Compound, Space group, Method, Remark, Result, measured
Ba2 Bi1 Br1, R-3m, r2SCAN+rVV10, -, "electron DOS mass 1.01 m_e; electron effective mass in the lightest direction 0.38 m_e; heaviest principal electron mass 0.43 m_e; energy of the next band above the CBM at the same k-point, relative to the CBM 2.10 eV; valence-band DOS effective mass 2.99 m_e; smallest principal effective mass of holes 1.47 m_e", -
CoNbTe2, Cmce, PBE, -, atomic volume 24 Å³ per atom, volume 22.05 Å³/atom (diffraction)
YNi2GeP, I4mm, r²SCAN, -, "ρ_el-ph (T = 300 K, lowest-resistivity direction) 11.20 micro-ohm cm; resistivity anisotropy ρ_max/ρ_min 2.04; ρ_ph(77 K) from Ziman's formula with r2SCAN 2.44 micro-ohm cm; phonon-limited (1/ρ)(dρ/dT) at T = 300 K from r2SCAN 0.37 % per K; Drude mean free time of electrons at 300 K from the r2SCAN functional 12.8 fs; ħω_p (r²SCAN) 4.74 eV", -
B2 C6 Ca1, P6/mmm, r²SCAN, -, net magnetization 0.0 μB/atom, -
Na2ZnCl4, I-42m, r²SCAN, -, net magnetization 0.0 μB/atom, -
Ag1 Cs1 Hf1 S3, Cmcm, r2SCAN+rVV10, without LO-TO splitting, highest optical phonon frequency at Γ 327 cm-1, -
potassium tetraborate, P-1, r2SCAN+rVV10, -, atomic volume 13 Å³ per atom, volume 11.92 Å³/atom (diffraction)
Co1 Cu1 Gd2 O6, R-3, r2SCAN+U, -, atomic volume 11 Å³ per atom, -
Cu1 P1 S1 Si1, Pca2₁, r²SCAN, -, mass density 3.63 g/cm3; E_hull (compound itself excluded from the hull) -13 meV atom⁻¹; E_coh 4.15 eV per atom, -
Li1 N1 Ni3, Cmcm, r²SCAN, -, atomic volume 10 Å³ per atom, -
Cd1 Pt2 Y1, Fm-3m, "r2SCAN, from the optical spectrum", -, plasma frequency ω_p of the free electrons 6.66 eV, -
ordered Hg₀.₂₅Zn₀.₇₅Se, P-43m, HSE06, -, calculated smallest direct gap 1.61 eV, -
cesium calcium bromide, Pnma, r²SCAN, -, r2SCAN high-frequency relative permittivity 2.92, -
double perovskite Cs₂TlAgBr₆, -, HSE06, -, calculated bandgap 0.0 eV, band gap 0.95 eV
ordered Mg₀.₄Zn₀.₆Se, R3m, "PBE, with polar phonons by Feynman's polaron", -, Fröhlich polaron mass for electrons 0.135 m_e; phonon-renormalized hole mass (Fröhlich polaron) 1.979 m_e, -
Si1 Y2 Zn3, P3m1, r²SCAN, -, atomic volume 20 Å³ per atom, -
YIrC, P213, PBEsol with the coupling to phonons, -, Sommerfeld coefficient 3.62 mJ/(mol K²), -
Lu1 Pd2 Zn1, Fm-3m, "r2SCAN, for the best-conducting or the mean polarisation", -, energy of the lowest-lying plasmon mode for the most conducting or the mean polarization 12.80 eV, -
Ga1 Ge1 Ir1, F-43m, PBEsol, -, E_f -0.3 eV per atom, -
HfGeTe3Se, P21/m, r²SCAN, -, calculated smallest direct gap 0.25 eV; calculated band gap in the presence of spin-orbit coupling 0.20 eV, -
WC-type osmium monoboride, -, PBEsol, -, atomic volume 10 Å³ per atom, -
Ca3 Ge2 Mg3 S8, R3m, "a calculation of effective masses (r2SCAN on HSE06's structure, without spin-orbit coupling)", -, smallest principal effective mass of holes 0.13 m_e; hole effective mass in the heaviest direction 0.17 m_e; energy separation between the highest and second-highest valence bands at the VBM k-point 2.15 eV; smallest vertical gap to the next band up among states near the conduction band edge 0.11 eV; smallest separation ΔE_min to the next band for near-edge hole states 2.04 eV; r2SCAN-calculated heaviest directional mass among electrons and holes 0.46 m_e, -
PdSbI, P213, r²SCAN, -, net magnetization 0.0 μB/atom, -
C2 Ge1 Nb2 Zr1, P6₃/mmc, r²SCAN, -, E_f -0.7 eV per atom, -